DFT results

We ran r²SCAN on ThSiTe (I4/mmm, #139) and found that its density of states within about 0.4 eV of the Fermi energy is 0.235 states/eV per atom.

We ran PW91 on LiCuSb (P6_3mc, #186) and found that its density of states within about 0.4 eV of the Fermi energy is 0.378 states/eV per atom.

We ran GGA-PBE on face-centered cubic Ru and found that its density of states within about 0.4 eV of the Fermi energy is 1.116 states/eV per atom, its direction-averaged ωp is 10.37 eV and its mean ρ0 × λ over crystal directions is 3.554 10⁻¹⁶ Ω m². When Ru (P63/mmc) is measured, the product of resistivity and mean free path is 5.06 10⁻¹⁶ Ω m² (film, by Fuchs' model, Fuchs-Sondheimer fit of resistivity against thickness).

When BaSrW2O6 (P4/mmm, #123) is calculated with GGA-PBEsol, the density of states within about 0.4 eV of the Fermi energy is 0.330 states/eV per atom.

When CrMoN2 (P-3m1) is calculated with r²SCAN (remark: doubtful), the density of states within about 0.4 eV of the Fermi energy is 0.649 states/eV per atom.

When MgInNb6 (Pm-3) (1 + 1 superlattice) is calculated with GGA-PBEsol (remark: doubtful: the average over energy may be far from the value at the Fermi level itself, and can even change the other way), the density of states within about 0.4 eV of the Fermi energy is 1.355 states/eV per atom.

We ran GGA-PBE on IrPtNi2GeSi3 (Pm, #6) (1 + 1 superlattice) and found that its density of states within about 0.4 eV of the Fermi energy is 0.264 states/eV per atom.

We ran revPBE on TiTaSi4 (F222, #22) and found that its density of states within about 0.4 eV of the Fermi energy is 0.286 states/eV per atom.

We ran GGA-PBEsol on ZrTi (P-3m1) (2 + 2 superlattice) and found that its density of states within about 0.4 eV of the Fermi energy is 1.193 states/eV per atom.

We ran r²SCAN on Ag4CoCuSn2 (Pm, #6) (1 + 1 superlattice) and found that its density of states within about 0.4 eV of the Fermi energy is 0.358 states/eV per atom, its electron spin polarization in an energy window around EF is -17.40 % and its maximum atom-resolved spin moment is 1.534 Bohr magnetons.

We ran GGA-PBE on Ni2AgSn (Fm-3m) and found that its density of states within about 0.4 eV of the Fermi energy is 0.554 states/eV per atom.

We ran GGA-PBE on PdCoGeSi (Pm, #6) and found that its density of states within about 0.4 eV of the Fermi energy is 0.374 states/eV per atom.

When Cu3PdN (Pm-3m, #221) is calculated with LDA, the density of states within about 0.4 eV of the Fermi energy is 0.142 states/eV per atom.

When MoGeSi (Cmmm, #65) is calculated with GGA-PBE, the density of states within about 0.4 eV of the Fermi energy is 0.197 states/eV per atom.

When NbSF2 (P4/mmm, #123) is calculated with GGA-PBE (remark: doubtful), the density of states within about 0.4 eV of the Fermi energy is 0.476 states/eV per atom.

When Ni3Sn2BiSb (Cm) (1 + 1 superlattice) is calculated with LDA, the density of states within about 0.4 eV of the Fermi energy is 0.468 states/eV per atom.

When TaCo3 (I4/mmm, #139) is calculated with PW91, the density of states within about 0.4 eV of the Fermi energy is 1.139 states/eV per atom, the electron spin polarization in an energy window around EF is -28.56 % and the maximum atom-resolved spin moment is 0.906 Bohr magnetons.

We ran SCAN on TaMo (Pm-3m) (1 + 1 superlattice) and found that its density of states within about 0.4 eV of the Fermi energy is 0.630 states/eV per atom, its direction-averaged ωp is 8.279 eV and its mean ρ0 × λ over crystal directions is 6.728 10⁻¹⁶ Ω m².

When NiPdGe2 (Pmn2_1, #31) (2 + 2 superlattice) is calculated with vdW-DF-cx, the density of states within about 0.4 eV of the Fermi energy is 0.313 states/eV per atom.

We ran GGA-PBE on HfTiN (Pmn21) and found that its density of states within about 0.4 eV of the Fermi energy is 0.501 states/eV per atom.

When LaGeSn (I-4m2) is calculated with LDA+U, the density of states within about 0.4 eV of the Fermi energy is 0.489 states/eV per atom.

When Ni2MnFe (P-6m2, #187) (2 + 2 superlattice) is calculated with WC, the density of states within about 0.4 eV of the Fermi energy is 1.280 states/eV per atom, the electron spin polarization in an energy window around EF is -11.74 % and the maximum atom-resolved spin moment is 2.360 Bohr magnetons.

When TaNbCN (P3m1, #156) (2 + 2 superlattice) is calculated with PBE+SOC, the density of states within about 0.4 eV of the Fermi energy is 0.365 states/eV per atom.

When Al2Ga2N2PAs (P1) (2 + 2 superlattice) is calculated with GGA-PBEsol, the density of states within about 0.4 eV of the Fermi energy is 0.115 states/eV per atom.